Calculated properties

formula; symmetry; system; measured; functional; remark; result
Mo2NbHf3N6; No. 146; W incorporated on the Hf sublattice (W_{Hf}) (site 3 of 3), 1 out of 12; -; HSE; doubtful; energy of substitution 2.38 eV
La2O3; No. 167; -; La2O3 (P-3m1): density 6.51 g/cm³ (approximate); HSE; -; "lattice parameter along the a axis 6.220 Å; length of lattice vector c 15.72 Å; crystallographic density Dx 6.163 g/cm3; mean nearest-neighbour (NN) spacing 2.394 Å; separation of the closest pair of atoms 2.394 Å"
Al2InIr3; No. 123; neutral Ir-site vacancy (V_{Ir}) (8-fold site), supercell size: 24 atoms, reference: pure elements; -; BLYP; doubtful: it includes the strain energy of another functional's geometry; formation energy 1.04 eV
InScLa2O6; No. 14; Zr incorporated on the In sublattice (Zr_{In}), 1 out of 4; -; r²SCAN; -; energy of substitution -3.13 eV
Ga3InTeSe3; No. 8; freestanding sheet, 2 ML; -; r2SCAN+D3(BJ); -; energy of cleavage 0.25 J/m^2
VMnB6; No. 8; -; -; r²SCAN; -; "density of states within about 0.4 eV of the Fermi energy 0.241 states/eV per atom; spin polarisation in the vicinity of the Fermi level 24.51 %; Voigt–Reuss–Hill shear modulus 211.0 GPa; Young's modulus (Voigt–Reuss–Hill average) 496.3 GPa; maximum atom-resolved spin moment 1.464 Bohr magnetons; enthalpy of mixing ΔH_mix from the C2/m end members VB3 and MnB3 18.42 meV/atom"
In2Ca2S5; No. 164; -; -; rVV10; -; theoretical smallest direct gap 0.466 eV
W3TaSe6Te2; No. 187; Fe incorporated on the W sublattice (Fe_{W}) (next to 3 Se and 3 Te), 1 out of 9; -; HSE; doubtful: it includes the strain energy of another functional's geometry; energy of substitution 1.94 eV
Mo4NbTa2Ti; No. 166; neutral Nb-site vacancy (V_{Nb}), supercell size: 32 atoms, reference: pure elements; -; r2SCAN+SOC; -; formation energy 4.26 eV
GeBi4Te7; P-3m1; -; band gap 0.21 eV (powder, temperature dependence of resistivity in the intrinsic region); HSE; -; "theoretical largest energy gap near the Fermi level 0.909 eV; theoretical energy gap between occupied and unoccupied states 0.909 eV"
ReMoTaSe6; -; Br incorporated on the Se sublattice (Br_{Se}) (next to 1 Mo and 2 Re) in a sheet, 1 out of 18; -; LDA; doubtful; E_vac − E_CBM 4.31 eV
Al3W; No. 12; Zr incorporated on the W sublattice (Zr_{W}) (11-fold site), with 25% zirconium; -; r2SCAN+SOC; -; density of states within about 0.4 eV of the Fermi energy 0.323 states/eV per atom
TiVSn2S8; P2/m; sheet, 2 layers; -; TM; -; theoretical bandgap energy 0.00 eV
Ag2GeSiS4; No. 31; -; -; PET-OMAD-S (machine-learned potential); without LO-TO splitting; highest optical phonon frequency at Γ 509 cm⁻¹
CoTi2(100) surface; No. 140; d_slab = 5.8 Å; -; r²SCAN; -; work function φ 3.05 eV
BiNbO4; I41/a; -; -; r²SCAN; -; "lattice parameter along the a axis 5.322 Å; length of lattice vector c 11.34 Å"
RhTeCl; C2/m; -; -; HSEsol; doubtful; electron band mass 0.45 m0
Zr5ScN6(010) surface; No. 12; d_slab = 4.8 Å; -; HSE; -; theoretical bandgap energy 0.00 eV
PbPt5P; No. 123; -; -; HSEsol; -; density of states within about 0.4 eV of the Fermi energy 0.262 states/eV per atom
ZnAuYLa(110) surface; No. 99; d_slab = 7.7 Å; -; r2SCAN+SOC; -; work function φ 3.25 eV
SrMg2As2; P-3m1; (11-20) surface, 17.6 Å film; -; vdW-DF-cx; -; E_vac − E_CBM 2.64 eV
PdSe; No. 84; Ca incorporated on the Pd sublattice (Ca_{Pd}) (site 2 of 3), 1 out of 16; -; GGA-PBEsol; -; density of states within about 0.4 eV of the Fermi energy 0.335 states/eV per atom
FeLa2LiO6; No. 148; Ir incorporated on the Fe sublattice (Ir_{Fe}), 1 out of 4; -; r2SCANh; not the ground state; "theoretical energy gap between occupied and unoccupied states 0.974 eV; total spin moment per cell 11 Bohr magnetons; maximum atom-resolved spin moment 2.616 Bohr magnetons"
Zn2GeSe4; No. 122; -; -; HSE; -; average volume per atom 24.1 Å³ per atom
PdSrP; No. 187; neutral H interstitial (H_{i}), supercell size: 24 atoms, reference: pure elements; -; PET-OMAD-S (machine-learned potential); -; formation energy 0.11 eV
SnNiPdTi(110) surface; No. 216; d_slab = 8.8 Å; -; r²SCAN; -; surface energy per unit area 1.40 J/m^2
NbTi(110) surface; No. 139; d_slab = 4.9 Å; -; HSE; -; theoretical bandgap energy 0.00 eV
Sc4Y; No. 139; -; -; GGA-PBEsol; -; "elastic stiffness constant C33 67.35 GPa; elastic stiffness constant C44 34.75 GPa; VRH Poisson's ratio 0.295; speed of sound (longitudinal, polycrystalline) 4.827 km s⁻¹; transverse wave speed cT in a polycrystalline solid 2.602 km s⁻¹; Debye temperature (elastic) 295.8 K"
1T-NbS2; P-3m1; Zn substituting for Nb, 11.1% Zn; -; MVS; -; density of states within about 0.4 eV of the Fermi energy 0.428 states/eV per atom
InZr2N; No. 11; P incorporated on the N sublattice (P_{N}), 1 out of 8; -; GGA-PBEsol; -; density of states within about 0.4 eV of the Fermi energy 0.525 states/eV per atom
AlGa2In3Sb6; No. 3; neutral antisite Al on the Ga sublattice (Al_{Ga}), 24-atom supercell; -; HSE; -; "theoretical largest energy gap near the Fermi level 0.701 eV; theoretical energy gap between occupied and unoccupied states 0.701 eV"
TlNa4I5(100) surface; No. 71; d_slab = 9.1 Å; -; r2SCAN+rVV10; -; surface energy per unit area 0.29 J/m^2